Simulation summary

HSE06+D3 gives triclinic C18H12P4 in P-1 a calculated lowest direct band-gap energy E_dir of 1.498 eV. HSE03 gives monoclinic La3Ru2Si3 in C2/m a density of states N(E) averaged over approximately EF ± 0.2 eV of 0.327 states/eV per atom. MS1 gives tetragonal MnPd5Si in P4/mmm (remark: doubtful: it includes the strain energy of another functional's geometry) a heat of formation of -0.5 eV atom⁻¹. HSE06+BSE gives monoclinic AgLi5O4 in C2/m a median photon energy of the optical transitions of 6.224 eV. LDA predicts that orthorhombic Al3As3Ga4Sb4 in Imm2 has a reciprocal of the direction-averaged inverse hole effective mass of 0.109 m₀. PBEsol predicts that FeZn in P4/mmm has a density of states N(E) averaged over approximately EF ± 0.2 eV of 0.475 states/eV per atom, a mean Fermi speed of 4.785 10⁵ m/s, a spin polarisation near the Fermi level of -33.53 % and a highest spin magnetic moment among all atomic sites of 2.315 μ_B. r2SCAN gives orthorhombic Mg2MoO5 in Cmcm (at 10 gigapascals) a cell parameter a of 3.796 Å, a unit-cell parameter b of 9.613 Å, a lattice parameter c of 9.679 Å, a ρ_calc of 4.223 g cm⁻³, a mean NN distance of 1.899 Å and a minimum first-shell coordination distance d_min of Mg of 1.947 Å. PBEsol predicts that triclinic AlAu2GaSSe3 in P1 has a calculated Eg of 1.1 eV. PET-OMat-S (machine-learned potential) predicts that Sc3Ag3ReSe8 in R-3m has a compression modulus of 49 GPa. HSE06+D3 predicts that orthorhombic AuS2Sb in Pnma has a volume per atom of 23 Å³/atom. As measured, C5H7N3O3 (P21/c) at ambient pressure has a volume of 9.42 Å³/atom (90 K, diffraction). optB88-vdW gives monoclinic C5H7N3O3 in P21/c (at 2 gigapascals) a volume per atom of 8 Å³/atom. WC predicts that Li4Zn3 in R-3m (started as R-3m) has a density of states N(E) averaged over approximately EF ± 0.2 eV of 0.278 states/eV per atom and an E − E(I4/mmm) of -28.46 meV atom⁻¹. Experimentally, SnS2 (P-3m1) has a smallest direct gap of 2.88 eV (optical measurement). rev-vdW-DF2 gives rhombohedral SnS2 (tin disulfide) in R-3m a calculated lowest direct band-gap energy E_dir of 1.472 eV. Measurements on TeO2 (Pbca) find an optical gap of 3.7 eV (optical absorption). AK13 gives β-tellurium dioxide a calculated lowest direct band-gap energy E_dir of 3.132 eV. HSE06 predicts that rhombohedral AlHfInMgO6 in R3 has a heat of formation of -2.8 eV atom⁻¹. PBEsol gives NaTbO2 in Imma a total magnetic moment per atom of 1.5 μB/atom. MS1 predicts that ScSiGe in Cmcm has a calculated Eg of 0.0 eV. HSE06 predicts that rhombohedral Bi4In7PSb2 in R3m has a density of states N(E) averaged over approximately EF ± 0.4 eV of 0.061 states/eV per atom. PBEsol gives CrPt2Al4 in R-3m a total magnetic moment per atom of 0.0 μB/atom. r2SCAN-L gives CrCo2 in Cmcm (-1% biaxial strain in the (001) plane) a calculated Eg of 0.0 eV. PBEsol predicts that CrPt6As in P4/mmm has a volume per atom of 15 Å³/atom. r2SCAN predicts that tetragonal Ag3Mn in P4/mmm (under +3.6% shear between [110] and [001]) has a total magnetic moment per atom of 0.0 μB/atom. SevenNet-0+D3(BJ) (machine-learned potential) gives trigonal MoS2Se2Te2W2 in P3m1 a volume per atom of 21 Å³/atom. HSE06+D3 predicts that monoclinic C4H9N5 in C2/c (biaxially strained by -1.5% in the (001) plane, cell otherwise fixed) has a calculated Eg of 7.0 eV. HSE06 gives trigonal Cu4In3Ni4Pd in P3m1 a density of states N(E) averaged over approximately EF ± 0.4 eV of 0.343 states/eV per atom. HSE06 gives monoclinic As3Be2NSi2 in C2 an avg. NN distance at the N site (4 neighbors) of 1.796 Å. r2SCAN+D3(BJ) predicts that hexagonal MoSe8Ta2W in P-6m2 has a density of states N(E) averaged over approximately EF ± 0.4 eV of 0.348 states/eV per atom. OFR2 predicts that tetragonal CdHg2Te3 in I4/mmm has a density of states N(E) averaged over approximately EF ± 0.2 eV of 0.530 states/eV per atom. PET-OMAD-S (machine-learned potential) gives orthorhombic ordered ZnP0.5As1.5 in Cmc21 a heat of formation of 0.0 eV atom⁻¹. HSE06 predicts that triclinic AsBiCdO5 in P-1 (biaxially strained by -3% in the (001) plane) has a calculated lowest direct band-gap energy E_dir of 4.574 eV. r2SCAN gives tetragonal CoOF (cobalt oxyfluoride) in P41212 (spin spiral with a rotation angle of 90°) a total magnetic moment per atom of 0.0 μB/atom. r2SCAN+rVV10 predicts that monoclinic BiGeSbTe4 in P21/m has a volume per atom of 32 Å³/atom.